Calculated properties

PET-MAD-S 1.6 (machine-learned potential) predicts that TaW3N4 (Pm, monoclinic) (remark: without LO-TO splitting) has a top zone-centre optical mode of 756 1/cm. evGW0@r2SCAN predicts that CaTiO3 (Imma) (on the lattice of CaSnO3) has a calculated E_g of 3.9 eV. Experimentally, unstrained CaTiO3 (perovskite, Pnma) has a band gap of 3.5 eV (approximate). r2SCAN+rVV10 predicts that orthorhombic nickel monogermanide (Pnma, orthorhombic) has a cell volume per atom of 13 Å³/atom. When it is measured, the volume is 13.40 Å³/atom (diffraction). DFT (PBEsol) predicts that AlAgCsF6 (C2, monoclinic) has a calculated E_g of 0.0 eV.